Within HSE06, Cl on Se's site in LaSe2 in P21/c (site 4e at 0.13 0.74 0.13) (remark: further charges may be stable) is found to have a (+/0) CTL above the VBM of 0.68 eV and a (+/0) CTL below the CBM of 0.00 eV.

Nitrogen-site carbon (CN) in hexagonal monosodium phosphoramidate in No. 173 was studied in r2SCAN with HSE06 band edges, where its unpaired-electron count n_unp at a net charge of +1 equals 0.00, its unpaired-electron count n_unp at a net charge of 0 equals 1 and its unpaired-electron count n_unp at a net charge of -1 equals 0.00.

A vacant germanium site (VGe) in monoclinic Ge(SeO3)2 in No. 14 was studied in r2SCAN with HSE06 band edges, where its (4+/3+) CTL above the VBM equals 0.04 eV, its (4+/3+) CTL below the CBM equals 5.79 eV, its (3+/2+) CTL above the VBM equals 0.17 eV, its (3+/2+) CTL below the CBM equals 5.66 eV, its (2+/+) CTL above the VBM equals 0.82 eV and its (2+/+) CTL below the CBM equals 5.01 eV.

Within HSE06, lanthanum-site zirconium (ZrLa) in monoclinic LaInGeS4 in No. 4 is found to have a (+/−) CTL above the VBM of 1.33 eV and a (+/−) CTL below the CBM of 0.85 eV.

Within r2SCAN+rVV10, tetragonal uranium nitride bromide in No. 129 is found to have an average volume per atom of 20 A^3/atom. Measurements on UNBr (P4/nmm) find a volume of 20.61 Å³/atom (diffraction).

F on O's site in Ca2ThSi8O20 in I422 (site 16k at 0.11 0.26 0.92, in the growth that favours it most) was studied in r2SCAN with HSE06 band edges, where its formation energy with the Fermi level at midgap equals 0.22 eV.

Within HSE06, oxygen-site carbon adjacent to an interstitial sodium atom (C_{O}–Na_{i}) in quartz (silicon dioxide) in No. 154 (remark: C_O–Na_i(+1) is lower with its parts further apart) is found to have a (+/0) CTL above the VBM of 3.50 eV and a (+/0) CTL below the CBM of 4.28 eV.

Within HSE06, selenium-site arsenic (AsSe) in monoclinic Ba2B4Se13 in No. 14 (site 4e at 0.04 0.15 0.84) is found to have a (+/0) CTL above the VBM of 0.35 eV, a (+/0) CTL below the CBM of 1.90 eV, a (0/−) CTL above the VBM of 0.79 eV and a (0/−) CTL below the CBM of 1.46 eV.

the (100) tetragonal AuBe12 surface in No. 139 (Be termination above Be and 4 Be) was studied in r2SCAN, where its electron work function equals 4.7 eV.

the (101) tetragonal lutetium pyrogermanate surface (O termination above O) was studied in r2SCAN, where its height of occupied surface states above the valence-band maximum (VBM) equals 1.03 eV and its average surface stress (fxx + fyy)/2 (positive in tension) equals 0.0 N/m.

tetragonal BeCdSi2As4 in No. 82 was studied in r2SCAN, where its distance to the convex hull equals 44 meV per atom, its E_coh equals 3.42 eV atom⁻¹ and its volumetric mass density equals 4.64 g/cm³.

A lutetium self-interstitial (Lu_{i}) in tetragonal lutetium tantalate in No. 88 was studied in r2SCAN with HSE06 band edges, where its ZPL energy for hole capture by the +2 charge state equals 4.19 eV, its Franck–Condon relaxation energy on hole trapping by the +2 charge state equals 0.69 eV, its ⟨ħω⟩ (h⁺ capture, initial q = +2) equals 56 meV, its classical barrier height Eb for nonradiative h⁺ capture at q = +2 equals 4.47 eV, its photoluminescence peak energy for radiative recombination of a valence-band hole with the defect in charge state +2 equals 3.50 eV and its free-to-bound emission linewidth at 300 K (hole capture in charge state +2) equals 0.52 eV.

Within r2SCAN+rVV10, the (001) surface of Cu2InAlTe4 in I-4 (ending in half a plane of CuIn over 2 Te) is found to have a surface energy γ̄ (mean of top and bottom surfaces) of 0.63 J/m2, an unoccupied surface-state position below the conduction band edge of 0.82 eV and a mean surface stress (fxx + fyy)/2 (tension positive) of 0.7 N/m.

Within r2SCAN+rVV10 with HSE06 band edges, an iodine-on-bismuth antisite (IBi) in monoclinic Sr4BiI5 in No. 12 (in the growth that favours it most) (remark: further charges may be stable) is found to have an E_form at the VBM (q = +2) of -2.09 eV.

Br on N's site in beta-Si3N4 in P63/m (site 2c at 1/3 2/3 0.25) was studied in DD-RSH-CAM (remark: further charges may be stable), where its (2+/+) CTL above the VBM equals 3.19 eV, its (2+/+) CTL below the CBM equals 3.73 eV, its (+/0) CTL above the VBM equals 3.83 eV and its (+/0) CTL below the CBM equals 3.08 eV.

Within HSE06, indium-site tin (SnIn) in rhombohedral CdInAsS in No. 160 is found to have a (+/0) CTL above the VBM of 0.91 eV and a (+/0) CTL below the CBM of 0.00 eV.

Within HSE06, a thorium self-interstitial (Th_{i}) in tetragonal thorium nitride iodide in No. 129 is found to have a (4+/3+) CTL above the VBM of 0.97 eV, a (4+/3+) CTL below the CBM of 2.75 eV, a (3+/+) CTL above the VBM of 2.03 eV and a (3+/+) CTL below the CBM of 1.68 eV.

Zr on Y's site in BaY4Si5O17 in P21/m (site 4f at 0.35 0.66 0.02) was studied in r2SCAN with HSE06 band edges, where its (+/0) CTL above the VBM equals 5.29 eV, its (+/0) CTL below the CBM equals 1.35 eV, its (0/−) CTL above the VBM equals 6.43 eV and its (0/−) CTL below the CBM equals 0.21 eV.

A neutral vacant silver site (VAg) in tetragonal Ag2HgSiSe4 in No. 121 (Ag-rich) was studied in r2SCAN+rVV10, where its formation energy equals 0.2 eV.

Within r2SCAN+rVV10, Mg/Zn site exchange in tetragonal Ca2MgZnBi4 in No. 119 (charge: 0) is found to have an antisite pair formation energy (nearby sites) of 0.18 eV.

Within RPA+ on r2SCAN's orbitals, Va_{O}-mediated F_{O} diffusion in stannic oxide (rutile, 3+ charge state) (remark: The guest and the vacancy have formal charges of one sign, so they may repel, and be kept together only by the definition; this method missed its lab check) is found to have a migration energy barrier for 3D percolation of 1.48 eV.

Within HSE06, the (05-54) surface of Ba3GdInS6 in R-3c (ending in S over S and S, from the bulk band edges) is found to have a valence band maximum below the vacuum level of 5.7 eV.

the (110) orthorhombic Zn2SnGeN4 surface in No. 31 (GeN termination above ZnN) was studied in r2SCAN, where its surface relaxation Δz of the outer Ge atoms (relative to the slab center, outward positive) equals -0.31 Å and its surface relaxation Δz of the outer N atoms (relative to the slab center, outward positive) equals 0.00 Å.

Within HSE06, silicon-site magnesium adjacent to carbon-site nitrogen (MgSi–NC) in 4H-silicon carbide is found to have an Eb (positive if bound) for EF at the VBM of 0.86 eV, an Eb (positive if bound) for EF at midgap of 2.04 eV, an Eb (positive if bound) for EF at the CBM of 2.04 eV and an Eb (positive if bound) for neutral defects of 4.03 eV.